Zr6FeSn2 (P-62m) was studied in PBEsol+DMFT, where its largest persistent d-electron local moment in the paramagnet equals 0.278 μ_B, its max. instantaneous d moment equals 1.788 μ_B and its ratio of the quasiparticle effective mass to the band mass equals 1.064.

tetragonal Nb₄N₅ (I4/m) was studied in HSE12, where its density of electronic states g(E) within roughly 0.4 eV on either side of the Fermi level equals 0.144 states/eV per atom.

Within rMS-RPBEl, a V_Zn× center (site 1 of 4) in rhombohedral Zn₄CdMg₂O₇ (R3m) (42-atom supercell, elemental reference states) (remark: doubtful: it includes the strain energy of another functional's geometry) is found to have an E_f of 5.3 eV.

Within HSE, In substituting for Ge in Sc4GeTe3 (Cmmm) (1 in 4) is found to have a density of electronic states g(E) within roughly 0.4 eV on either side of the Fermi level of 0.361 states/eV per atom.

rhombohedral NdRbS₂ (R-3m) was studied in GGA-PBEsol, where its V/N equals 28 Å3/atom. When it is measured, the volume is 29.06 Å³/atom (293 K, diffraction).

Ge substituting for B in Cu2AlBSe4 (I-4) (1 in 4) was studied in r2SCAN+rVV10, where its substitutional energy equals 0.8 eV.

A V_Rh× center in tetragonal IrRhSrGe₂ (I-4m2) (25-atom supercell, elemental reference states) was studied in mBEEF (remark: doubtful: it includes the strain energy of another functional's geometry), where its E_f equals 1.9 eV.

A Mn_Sn center in rock-salt SnSe (1/16 substitution) was studied in r²SCAN (remark: doubtful), where its substitutional energy equals -0.6 eV.

Within HSE, a La_Ba center in tetragonal Ga₄Ba (I4/mmm) (1/5 substitution) is found to have a substitutional energy of -0.4 eV.

the tetragonal Ag₂AuMg₃(110) surface (P4/mmm) (9.3-Å-thick slab) was studied in GGA-PBEsol (remark: doubtful), where its density of electronic states g(E) within roughly 0.2 eV on either side of the Fermi level equals 0.309 states/eV per atom.

Within optB86b-vdW, cubic ZnRh₂Ge (Fm-3m) is found to have a theoretical band gap of 0.0 eV.

The (311) surface of BaBi3 (Pm-3m) (4.6 Å film) was studied in r2SCAN+SOC, where its density of electronic states g(E) within roughly 0.2 eV on either side of the Fermi level equals 0.484 states/eV per atom.

A Se_N center (next to 1 C) in orthorhombic CuC₂N₃ (Cmcm) (1/24 substitution) was studied in rev-vdW-DF2, where its cell spin magnetic moment equals 1 μ_B and its largest single-site spin moment (m_max) equals 0.286 μ_B.

Within LDA (VWN)+SOC, an Au_Cd center in cubic Cd₃Ni (Pm-3m) (16.7% Au-doped) is found to have a density of electronic states g(E) within roughly 0.4 eV on either side of the Fermi level of 0.473 states/eV per atom.

Within HSE06+D3(BJ), an atomically thin sheet of trigonal GeP (P-3m1) (2L) is found to have an EA of 4.3 eV.

Within r²SCAN, Sc substituting for Al (site 1 of 2) in Zn3Al2Se6 (R3) (1 in 8) is found to have a lattice constant a of 6.911 angstrom, a lattice constant c of 19.23 angstrom, a mean distance between the dopant and its 4 nearest neighbours of 2.654 angstrom and a change in average atomic volume of 0.655 %.

Within PBEsol+DMFT, Pb substituting for V in VPd3 (Pm-3m) (12.5% Pb) (remark: not the ground state) is found to have a largest persistent d-electron local moment in the paramagnet of 2.019 μ_B and a max. instantaneous d moment of 2.579 μ_B.

Within r²SCAN, a Mo_Zr center in alpha-Cr₂Zr (1/8 substitution) is found to have a lattice constant a of 7.049 angstrom, a mean distance between the dopant and its 16 nearest neighbours of 2.930 angstrom and a change in average atomic volume of -1.786 %.

A V_La× center (site 1 of 2) in orthorhombic ZnLa₃O₆ (Cmc2₁) (periodic cell with 40 atoms) was studied in r²SCAN, where its average nearest-neighbor outward relaxation at the defect site equals 0.440 angstrom and its maximum host-atom displacement equals 1.182 angstrom.

Within r²SCAN, monoclinic CoZrHfSi₂ (C2/m) is found to have a density of electronic states g(E) within roughly 0.2 eV on either side of the Fermi level of 0.635 states/eV per atom.

An Alᵢ× center in cubic Al₁₂V (Im-3) (periodic cell with 52 atoms) was studied in GGA-PBEsol, where its density of electronic states g(E) within roughly 0.4 eV on either side of the Fermi level equals 0.477 states/eV per atom.

A Cl_N center (next to 6 Hf) in triclinic TiZrHf₄N₆ (P-1) (1/12 substitution) was studied in HISS, where its density of electronic states g(E) within roughly 0.4 eV on either side of the Fermi level equals 0.267 states/eV per atom.

the tetragonal Au₂BaSi(110) surface (I4₁/amd) (3.8-Å-thick slab) was studied in SevenNet-0 (machine-learned potential), where its surface energy equals 0.6 J/m².

the rhombohedral Hg₃MgS₃Se(11-20) surface (R3m) (8.3-Å-thick slab) was studied in GGA-PBEsol, where its surface energy equals 0.3 J/m².